We ran HISS on Sn2Si4C5Ge (Pmm2) (at 10 GPa) and found that its DOS near E_F (about ±0.4 eV) is 0.034 states/eV per atom.
When C4H20Cl6Ir2O6 (P-1) (-1.6% biaxial strain in the (001) plane) is calculated with HSE06+D3(BJ), the calculated electronic band gap is 3.74 eV.
When YGe2 (I41/amd) is measured, a = 4.064, c = 13.669 Å (ThSi2 type, powder X-ray diffraction). When YGe2 (I4_1/amd) is calculated with r²SCAN, the a-axis lattice constant is 3.968 Å, the c-axis lattice parameter is 16.49 Å, the density ρ is 5.991 g/cc, the mean nearest-neighbour (NN) spacing is 2.703 Å, the shortest Ge–neighbor distance in the first coordination shell is 2.510 Å and the d_max from Ge to its first coordination shell is 2.584 Å.
When Ag4CuIn3 (P2/m) is calculated with PET-OMat-S (machine-learned potential) (remark: without LO-TO splitting), the top zone-centre optical mode is 167 cm^-1.
When Al4SiC4 (P63mc) is measured, a = 3.281, c = 21.67 Å (hexagonal, XRD) and the density is 3.03 g/cm³ (hexagonal). When alpha-Al4SiC4 is calculated with r²SCAN, the a-axis lattice constant is 3.274 Å, the c-axis lattice parameter is 21.67 Å, the density ρ is 3.039 g/cc and the mean nearest-neighbour (NN) spacing is 1.936 Å.
Experimentally, LaFeO3 (Pnma) has a volume of 12.10 Å³/atom (50 K, diffraction). When LaFeO3 (Imma) is calculated with HSE12, the average volume per atom is 12.0 Å³/atom.
When SrCu (Pm-3m) is calculated with r²SCAN, the density ρ is 4.764 g/cc, the mean nearest-neighbour (NN) spacing is 3.247 Å, the a-axis lattice constant is 3.749 Å and the minimum pair distance r_min around Cu sites is 3.247 Å.
When Mg4HgS5 (R-3m) is calculated with vdW-DF, the calculated electronic band gap is 1.16 eV.
We ran HSE06 on Rh5NiCu4 (P3m1) (using the Co5NiCu4 cell parameters) and found that its DOS near E_F (about ±0.2 eV) is 0.701 states/eV per atom.
We ran MACE-MPA-0 (machine-learned potential) on Ni7Cd (Fm-3m) (using the Ni7Zn cell parameters) and found that its bulk elastic modulus is 246 GPa.
When SiO2 (P41212) is measured, the highest zone-centre phonon is 1196 cm⁻¹ (powder, infrared spectroscopy). When alpha-cristobalite SiO2 (P41212) is calculated with PBEsol (remark: without LO-TO splitting), the top zone-centre optical mode is 1184 cm^-1.
We ran r²SCAN on PuPt (Pm-3m) and found that its average volume per atom is 21.5 Å³/atom.
When C4H6N2Se3 (P2_1/c) is calculated with r²SCAN+D4 (remark: doubtful: it includes the strain energy of another functional's geometry), the E_form is 0.09 eV atom⁻¹.
When MgCu2F12 (P-4m2) (at 0.5 GPa) is calculated with optB88-vdW (remark: doubtful: the gap is so narrow that the bands may be inverted), the electron effective mass m* is 0.84 m_e.
We ran r²SCAN on InGa6N7 (R3m) (-1% [1-100] uniaxial strain) and found that its hole effective mass m_h* harmonically averaged over directions is 0.599 m_e, its elastic strain energy is 1.031 meV per atom and its tension-positive uniaxial stress is -2.589 GPa.
When SbP (C2/m) (at 0.5 GPa) is calculated with PET-OMat-S (machine-learned potential), the average volume per atom is 27.7 Å³/atom.